{"compound": "AgBeAlTe3", "space_group": "P21", "method": "HSE06", "average volume per atom [A^3/atom]": 27.7}
{"compound": "Cr3O8", "space_group": "Pnnm, No. 58", "method": "r2SCAN", "average volume per atom [A^3/atom]": 13.9}
{"compound": "Tl3TaS4", "space_group": "P-43n, No. 218", "system": "spin-paired calculation", "experiment": "Tl3TaS4 (I-43m): volume = 28.20 Å³/atom (diffraction)", "method": "r2SCAN", "average volume per atom [A^3/atom]": 33.1}
{"compound": "B2 ReAl", "method": "r2SCAN", "average volume per atom [A^3/atom]": 14.1}
{"compound": "Fe3Cr7O16", "space_group": "P1", "method": "HSE06", "average volume per atom [A^3/atom]": 9.8}
{"compound": "Na2TcO4", "space_group": "Fd-3m, No. 227", "method": "r2SCAN", "average volume per atom [A^3/atom]": 13.2}
{"compound": "CrVS4", "space_group": "C2/m, No. 12", "method": "r2SCAN", "average volume per atom [A^3/atom]": 21.8}
{"compound": "RhSBr", "space_group": "Pmmn, No. 59", "method": "optB86b-vdW", "average volume per atom [A^3/atom]": 21.9}
{"compound": "Sn2C8(P2O7)", "space_group": "P1", "method": "r²SCAN+rVV10", "average volume per atom [A^3/atom]": 14.5}
{"compound": "Cs2Au2ICl5", "space_group": "Cmmm, No. 65", "method": "r²SCAN+rVV10", "average volume per atom [A^3/atom]": 31.5}
{"compound": "CaP", "space_group": "P-62m, No. 189", "method": "r²SCAN+rVV10", "average volume per atom [A^3/atom]": 23.9}
{"compound": "NiThI", "space_group": "P-3m1, No. 164", "method": "r²SCAN+rVV10", "average volume per atom [A^3/atom]": 28.3}
{"compound": "BaClF", "space_group": "P63/mmc, No. 194", "experiment": "BaClF (P4/nmm): volume = 23.25 Å³/atom (diffraction)", "method": "r²SCAN0", "average volume per atom [A^3/atom]": 24.0}
{"compound": "H3B7O9", "space_group": "R3, No. 146", "method": "PBE", "average volume per atom [A^3/atom]": 26.6}
{"compound": "SrPb2(PF6)F5", "space_group": "P1", "method": "LDA", "average volume per atom [A^3/atom]": 13.9}
{"compound": "CeTa4B4C", "space_group": "Immm, No. 71", "method": "PBE", "average volume per atom [A^3/atom]": 12.5}
{"compound": "ZrRu2", "space_group": "P63/mmc", "experiment": "volume = 16.23 Å³/atom (diffraction)", "method": "r2SCAN", "average volume per atom [A^3/atom]": 16.4}
{"compound": "Ca3Ga4Al5", "space_group": "P4/mmm, No. 123", "method": "r2SCAN", "average volume per atom [A^3/atom]": 19.6}
{"compound": "RbScSiO4", "space_group": "I-4, No. 82", "method": "r2SCAN", "average volume per atom [A^3/atom]": 18.9}
{"compound": "BaZn2GeAs", "space_group": "I4mm", "method": "r²SCAN+rVV10", "average volume per atom [A^3/atom]": 22.6}
{"compound": "Co2(SO4)2(OH)·H2O", "space_group": "P1, No. 1", "method": "r²SCAN+U", "average volume per atom [A^3/atom]": 10.1}
{"compound": "Y2Mn2O5", "space_group": "C2/m, No. 12", "method": "r²SCAN+U", "average volume per atom [A^3/atom]": 13.7}
{"compound": "Cs2InH3", "space_group": "P-3m1, No. 164", "method": "HSEsol", "average volume per atom [A^3/atom]": 27.5}
{"compound": "CsBiSe2", "space_group": "P21/c", "method": "r²SCAN+rVV10", "average volume per atom [A^3/atom]": 36.5}
{"compound": "RhTaO4", "space_group": "Cmmm, No. 65", "method": "r2SCAN", "average volume per atom [A^3/atom]": 11.2}
{"compound": "RhSbO4", "space_group": "Cmmm, No. 65", "method": "r2SCAN", "average volume per atom [A^3/atom]": 11.1}
{"compound": "ZrIBr", "space_group": "P21/m, No. 11", "method": "r²SCAN+rVV10", "average volume per atom [A^3/atom]": 29.1}
{"compound": "Zr2Ti3Sb4Te", "space_group": "P-3m1, No. 164", "method": "r2SCAN", "average volume per atom [A^3/atom]": 23.3}
{"compound": "SnS8", "space_group": "I-4, No. 82", "method": "PBE", "average volume per atom [A^3/atom]": 35.9}
{"compound": "NaAs3O4Cl2", "space_group": "P1, No. 1", "method": "r²SCANh", "average volume per atom [A^3/atom]": 21.3}
{"compound": "RbCuF3", "space_group": "P4/mbm", "method": "r²SCAN+rVV10", "average volume per atom [A^3/atom]": 13.8}
{"compound": "Ti2TaN3", "space_group": "Immm, No. 71", "method": "r2SCAN", "average volume per atom [A^3/atom]": 9.9}